{"compound": "karrooite (MgTi2O5)", "space_group": "Cmcm", "method": "BLYP", "C33 [GPa]": 229, "C44 [GPa]": 67.2, "C66 [GPa]": 53.3}
{"compound": "titanite-type CaO5Si2", "method": "vdW-DF3-opt2", "C33 [GPa]": 357, "C44 [GPa]": 21.4, "C66 [GPa]": 88.4}
{"compound": "hexagonal beryllium (Be)", "space_group": "P63/mmc", "method": "revPBE+D3", "C33 [GPa]": 462, "C44 [GPa]": 198, "C66 [GPa]": 169, "experiment": "C33 = 336.4 GPa (hcp, single crystal), C44 = 163 GPa (hcp, 298 K), C66 = 132.8 GPa"}
{"compound": "Na", "space_group": "Im-3m", "method": "r2SCAN meta-GGA", "C33 [GPa]": 8.8, "C44 [GPa]": 6.4, "C66 [GPa]": 6.4, "experiment": "C44 = 4.3 GPa"}